* rhombohedral HgMgNa2F6 (space group R3, rhombohedral), +1% strain applied along the [1-100] axis: DFT (PBEsol) static dielectric constant 7
* rhombohedral InCsS2 (space group R-3m, rhombohedral), in the unit cell of TlInS2: DFT (PBEsol) theoretical minimum direct band gap 2.302 eV
* tetragonal MoSrO4, ε_biax = +0.75% in the (001) plane: r2SCAN meta-GGA average volume per atom 15 Å3/atom [measured: unstrained MoSrO4 (I41/a): volume 14.59 Å³/atom (diffraction)]
* ScNaTe2 (space group R3m): DFT (PBEsol) (remark: doubtful) m_h* (harmonic average over directions) 0.276 mₑ
* tetragonal Ga4Ta2Zr (space group I4/mmm, tetragonal): SCAN+rVV10 formation energy -0.5 eV atom⁻¹
* trigonal Zn2Cd2S3Te (space group P3m1, trigonal): r2SCAN meta-GGA (remark: doubtful) c-axis phonon thermal conductivity κ_ph at T = 300 K 2.404 W/(m·K)
* orthorhombic Al4SrBaS4Se4 (space group C222, orthorhombic): PBEsol+D3(BJ) formation energy -1.5 eV atom⁻¹
* Heusler SnPd2Ti: HSE06 hybrid DFT (remark: without LO-TO splitting) highest phonon wavenumber at q = 0 (without LO–TO splitting) 189 cm^-1
* orthorhombic GaInAl2PSb3 (space group Amm2, orthorhombic): DFT-LDA (remark: without LO-TO splitting) highest phonon wavenumber at q = 0 (without LO–TO splitting) 360 cm^-1
* WPd3 (space group I4/mmm), at 2.5 GPa: EAM (force field) (remark: without LO-TO splitting) highest phonon wavenumber at q = 0 (without LO–TO splitting) 201 cm^-1
* hexagonal Ga2Mg (space group P6/mmm, hexagonal): DFT-LDA density of electronic states g(E) within roughly 0.2 eV on either side of the Fermi level 0.343 states/eV per atom
* tetragonal Al4GaAs2Sb3 (space group I-4m2, tetragonal): r2SCAN meta-GGA (remark: doubtful) m_e* 0.25 mₑ
* orthorhombic W2VTiN4 (space group Pmm2, orthorhombic): optPBE-vdW (remark: doubtful: it includes the strain energy of another functional's geometry) formation energy -0.9 eV atom⁻¹
* Cd5SSe2Te2 (space group R3m): AM05 density of electronic states g(E) within roughly 0.2 eV on either side of the Fermi level 0.242 states/eV per atom
* orthorhombic TiSrSi2O7 (space group Cmcm, orthorhombic), -0.75% strain applied along the [001] axis: r2SCAN meta-GGA lowest optical phonon frequency at Γ (imaginary shown as negative) 72.59 cm^-1, orientationally averaged electronic relative permittivity ε_r,∞ 3.082, directionally averaged long-wavelength refractive index 1.756
* HfZrS2Te2 (space group Cm), +2% biaxial strain in the (100) plane, other dimensions held: r²SCAN+D3(BJ) lowest optical phonon frequency at Γ (imaginary shown as negative) 60.00 cm^-1